First-principles data

When B2 AgZn is calculated with GGA-PBEsol, the C44 is 67.23 GPa and the polycrystalline Poisson's ratio ν (Hill average) is 0.387. Measurements on it find a C44 of 54.8 GPa (ultrasonic pulse-echo data of Matsuo 1980).

We ran vdW-DF on Mo3TaS8 [Imm2, orthorhombic] (uniaxially strained by -0.5% along [001]) (remark: doubtful) and found that its average DOS within approximately ±0.4 eV of the Fermi level is 0.242 states/eV per atom.

We ran PET-MAD-S 1.6 (machine-learned potential) on Ag2O3 [Fdd2, orthorhombic] and found that its cell volume per atom is 12 Å³ per atom. Measurements on it find a volume of 12.36 Å³/atom (diffraction).

When hexagonal ZrBaSe3 is calculated with GGA-PBE, the min. optical phonon freq. at Γ (imag. as negative) is -55.44 cm^-1.

When GaCrCo2 Heusler alloy is calculated with r²SCAN, the bulk modulus B0 is 215 GPa.

When AlB5P6 [P-62m] (at 2 GPa) is calculated with PBE+D3(BJ), the lattice parameter a is 5.745 Å, the cell length c is 6.502 Å, the density is 2.385 g cm⁻³ and the nearest-neighbor distance averaged over all atoms is 1.888 Å.

We ran optB88-vdW on HfSiC2 [P3m1] and found that its me* is 0.61 m0.

When a two-dimensional crystal of V2Sn3O8 (strained +3.6% along both in-plane axes) is calculated with GGA-PBE, the calculated energy band gap is 2.2 eV.

When SnSi3C2Ge2 [P3m1] is calculated with rev-vdW-DF2, the lattice parameter a is 3.089 Å, the cell length c is 31.03 Å, the density is 4.821 g cm⁻³ and the nearest-neighbor distance averaged over all atoms is 2.211 Å.

We ran r²SCAN on B1 PbSe (remark: without LO-TO splitting) and found that its highest-frequency Γ mode without LO–TO splitting is 32 cm^-1. Measurements on PbSe (Fm-3m) find a zone-centre TO phonon of 44 cm⁻¹ (NaCl type, 77 K).

We ran GGA-PBE on SrCaO2 [R-3m] and found that its C13 is 51.75 GPa, its C33 is 186.9 GPa, its C44 is 65.89 GPa, its polycrystalline Poisson's ratio ν (Hill average) is 0.224, its longitudinal sound velocity vl (polycrystalline) is 6.597 km/s and its S-wave velocity of the polycrystalline material is 3.937 km/s.

When HfTi3Si4 [Pmmm] is calculated with r²SCAN, the largest Hf–ligand distance in the first coordination shell is 2.897 Å.

When FeCo9 [Amm2] (at 1.5 GPa) is calculated with GGA-PBE, the average DOS within approximately ±0.2 eV of the Fermi level is 0.928 states/eV per atom, the spin polarisation near the Fermi level is -65.12 % and the max. atomic spin moment ms is 2.489 μ_B.

When Cd2MgCaCl8 [P2/m, monoclinic] is calculated with GGA-PBE, the calculated minimum vertical band gap is 3.817 eV.

We ran HSE on ZnCd5O6 [P-3m1, trigonal] and found that its calculated energy band gap is 1.0 eV. Experimentally, ZnCd5O6 (alloy, Fm-3m) has a band gap of 1.09 eV (film, ARPES).

When AlGa2YN4 [P-42m, tetragonal] is calculated with SevenNet-l3i5 (machine-learned potential), the min. optical phonon freq. at Γ (imag. as negative) is 147.4 cm^-1.

When TiSi3C4 [P3m1, trigonal] (-0.8% (0001) biaxial strain) is calculated with GFN1-xTB (tight binding), the calculated energy band gap is 0.2 eV.

We ran GGA-PBEsol on TaHfN2 [P-6m2, hexagonal] (2 GPa) and found that its min. optical phonon freq. at Γ (imag. as negative) is 119.7 cm^-1.

When ordered PbZr0.5Ti0.5O3 [P4mm, tetragonal] (-2.4% (001) biaxial strain) is calculated with GGA-PBEsol, the cell volume per atom is 14 Å³ per atom.

When TaBiTe4 [Pmn21, orthorhombic] (-1.6% (001) biaxial strain) is calculated with CHGNet 0.3.0+D3(BJ) (machine-learned potential), the cell volume per atom is 29 Å³ per atom.

We ran DFT-LDA on GeSc2Se2Te2 [I-4m2, tetragonal] (-1.2% (001) biaxial strain) and found that its cell volume per atom is 24 Å³ per atom.

When ordered Ga0.5Al0.5Sb [P3m1, trigonal] is calculated with GGA-PBE, the density is 4.690 g cm⁻³, the nearest-neighbor distance averaged over all atoms is 2.691 Å, the lattice parameter a is 4.388 Å, the cell length c is 7.224 Å and the mean distance between the antimony site and the 4 closest atoms is 2.694 Å.

We ran GGA-PBE on Sn2PbBaO6 [I-42m, tetragonal] (+3% (001) biaxial strain) and found that its lattice parameter a is 6.021 Å, its cell length c is 8.235 Å, its density is 7.542 g cm⁻³, its nearest-neighbor distance averaged over all atoms is 2.236 Å, its min. O–1NN distance is 2.059 Å and its largest O–ligand distance in the first coordination shell is 2.150 Å.

We ran GGA-PBEsol on Cu4Mn4PAs3 [Amm2] (+2% biaxial strain in the (001) plane, other dimensions held) (remark: not the ground state) and found that its total magnetic moment per atom is 1.0 μB/atom.